DFT results

We ran LDA on GaSb (I-4m2, tetragonal) (at p = 1 GPa) and found that its computed bandgap energy is 0.0 eV. As measured, GaSb (cubic, F-43m) at ambient pressure has a band gap of 0.7 eV (300 K).

When PbAs2O6 (P-31m) is calculated with HSE06, the computed bandgap energy is 3.4 eV.

We ran HSE06@PBE on LiNbO3-type LiTaO3 ([11-20] axis strained uniaxially by +0.75%) and found that its computed bandgap energy is 5.6 eV. Experiment gives unstrained LiTaO3 (R3c) a band gap of 4.8 eV (powder, UV-vis diffuse reflectance).

We ran HSE06@PBE on ZrSi2O6 (C222) (-3% uniaxial strain along [010]) and found that its computed bandgap energy is 6.8 eV.